First-principles data

formula  symmetry  theory  result  lab value
Mg2ZnNpO6  R3  r2SCAN shifted to the HSE06 gap  refractive index at long wavelengths 2.05; electronic permittivity 4.18; refractive index at 589 nm 2.10; birefringence at long wavelengths 0.005; birefringence at 589 nm 0.004; Abbe number 26  -
KAgBiCl5  C2/c  r2SCAN+rVV10 shifted to the HSE06 gap  refractive index at long wavelengths 1.91; electronic permittivity 3.64; refractive index at 589 nm 1.97; birefringence at long wavelengths 0.045; birefringence at 589 nm 0.053; Abbe number 19  -
C18H9Cl2N3O3  P-1  r2SCAN+rVV10 shifted to the HSE06 gap  refractive index at long wavelengths 1.79; electronic permittivity 3.20; refractive index at 589 nm 1.83; birefringence at long wavelengths 0.358; birefringence at 589 nm 0.403; Abbe number 23  -
NaBa2ReO6  Fm-3m  r2SCAN shifted to the HSE06 gap  refractive index at long wavelengths 2.15; electronic permittivity 4.63; refractive index at 589 nm 2.25; Abbe number 16; onset of direct absorption at 1 per μm 3.69 eV; calculated onset above band gap 0.39 eV  -
gallium(III) phosphate  Cc  r2SCAN shifted to the HSE06 gap  refractive index at long wavelengths 1.57; electronic permittivity 2.46; refractive index at 589 nm 1.58; birefringence at long wavelengths 0.011; birefringence at 589 nm 0.012; Abbe number 75  GaPO4 (P3121): electronic permittivity 2.57 (optical); GaPO4 (quartz type, P3121): refractive index 1.603 (at 589 nm)
Rb2USe2S2  Immm  r2SCAN+rVV10 shifted to the HSE06 gap  refractive index at long wavelengths 2.51; electronic permittivity 6.32; refractive index at 589 nm 2.80; birefringence at long wavelengths 0.402; birefringence at 589 nm 0.539; onset of direct absorption at 1 per μm 1.43 eV  -
Cu2ZrSeS2  C2/m  r2SCAN shifted to the HSE06 gap  refractive index at long wavelengths 3.00; electronic permittivity 9.01; refractive index at 589 nm 3.46; birefringence at long wavelengths 0.180; birefringence at 589 nm 0.569; onset of direct absorption at 1 per μm 1.54 eV  -
Ba2VN3  Cmce  r2SCAN shifted to the HSE06 gap  refractive index at long wavelengths 2.53; electronic permittivity 6.42; refractive index at 589 nm 2.78; birefringence at long wavelengths 0.084; birefringence at 589 nm 0.051; onset of direct absorption at 1 per μm 2.62 eV  -
Fe3O2F4  Pm  r2SCAN+U shifted to the HSE06 gap  refractive index at long wavelengths 1.93; electronic permittivity 3.74; refractive index at 589 nm 2.12; birefringence at long wavelengths 0.197; birefringence at 589 nm 0.383; onset of direct absorption at 1 per μm 2.14 eV  -
Sc6OsO12  R-3  r2SCAN shifted to the HSE06 gap  refractive index at long wavelengths 2.30; electronic permittivity 5.31; refractive index at 589 nm 2.32; birefringence at long wavelengths 0.198; birefringence at 589 nm 0.126; onset of direct absorption at 1 per μm 1.44 eV  -
Ba5Ga4Te4S7  Imm2  r2SCAN+rVV10 shifted to the HSE06 gap  refractive index at long wavelengths 2.44; electronic permittivity 5.96; refractive index at 589 nm 2.66; birefringence at long wavelengths 0.203; birefringence at 589 nm 0.378; onset of direct absorption at 1 per μm 2.28 eV  -
K2Ge4O7  P-3m1  r2SCAN shifted to the HSE06 gap  refractive index at long wavelengths 1.79; electronic permittivity 3.20; refractive index at 589 nm 1.83; birefringence at long wavelengths 0.046; birefringence at 589 nm 0.057; Abbe number 26  -
K2LiTaO4  I-4  r2SCAN shifted to the HSE06 gap  refractive index at long wavelengths 1.70; electronic permittivity 2.87; refractive index at 589 nm 1.72; birefringence at long wavelengths 0.019; birefringence at 589 nm 0.019; Abbe number 47  -
MnSn3Br6Cl2  C2/m  r2SCAN+U+rVV10 shifted to the HSE06 gap  refractive index at long wavelengths 2.25; electronic permittivity 5.05; refractive index at 589 nm 2.41; birefringence at long wavelengths 0.118; birefringence at 589 nm 0.156; Abbe number 9.1  -
CaTeF6  Fm-3m  r2SCAN shifted to the HSE06 gap  refractive index at long wavelengths 1.51; electronic permittivity 2.27; refractive index at 589 nm 1.53; Abbe number 30; onset of direct absorption at 1 per μm 5.75 eV; calculated onset above band gap 0.00 eV  -
RbMgInAs2  C2/m  r2SCAN+rVV10 shifted to the HSE06 gap  refractive index at long wavelengths 2.76; electronic permittivity 7.64; refractive index at 589 nm 3.11; birefringence at long wavelengths 0.273; birefringence at 589 nm 0.361; onset of direct absorption at 1 per μm 1.36 eV  -